| crystal | space group | method | remark | result | experiment |
|---|---|---|---|---|---|
| C4CdK2N4 | Fd-3m, #227 | optB86b-vdW | - | c33 21.5 GPa; c44 2.0 GPa; c66 2.0 GPa | - |
| L12 LaPd3 | Pm-3m | vdW-DF-cx | - | unit-cell edge length a 4.161 Å | a = 4.233 Å (ordered Cu3Au type) |
| NiSO4·H2O | C2/c, #15 | HSE06+D3 | D3 may have made this false; near a switch in D3 | isotropic shear modulus 35.7 GPa; polycrystalline Young's modulus E 91.6 GPa; Poisson coefficient ν in the isotropic approximation 0.283; c11 173 GPa; c12 72.9 GPa; c13 40.6 GPa | - |
| tetragonal KO2 | - | r2SCAN | - | formation energy per atom -0.93 eV per atom | formation enthalpy = -284.93 kJ/mol (298 K) |
| Na | Im-3m | revPBE+D3 | - | isotropic shear modulus 3.45 GPa; polycrystalline Young's modulus E 9.15 GPa; Poisson coefficient ν in the isotropic approximation 0.327; c11 10.2 GPa; c12 8.1 GPa; c13 8.1 GPa | shear modulus = 2.53 GPa (bcc, 298 K), Young's modulus = 6.8 GPa (bcc, 298 K), Poisson's ratio = 0.34, C11 = 7.39 GPa (bcc, single crystal), C12 = 6.1 GPa (single crystal, 300 K) |
| B1 HK | - | r²SCAN+D4 | - | volume per atom 22.3 Å3/atom | volume = 23.15 Å³/atom (diffraction) |
| B6Pr | Pm-3m, #221 | RPBE | - | formation energy per atom -0.47 eV per atom | - |
| KSb5S8 | Pc | HSEsol | - | formation energy per atom -0.44 eV per atom | - |
| Ca2Fe2O5 | Pnma | LDA | - | unit-cell edge length a 5.155 Å; b 14.615 Å; cell length c 5.342 Å | a = 5.39, b = 14.68, c = 5.64 Å (diffraction, on the paper's own axes) |
| zincochromite (Cr2O4Zn) | - | HSEsol | - | formation energy per atom -2.28 eV per atom | formation enthalpy = -1539 kJ/mol (third-law analysis of published high-temperature equilibria) |
| B19 TiPt | Pmma | BEEF-vdW | - | unit-cell edge length a 4.647 Å; b 2.787 Å; cell length c 4.888 Å | a = 4.59 Å (powder, X-ray diffraction, on the paper's own axes) |
| AlN3Ti4 | P63/mmc, #194 | r²SCAN+D4 | - | B0 216 GPa | bulk modulus = 185 GPa (sound velocities) |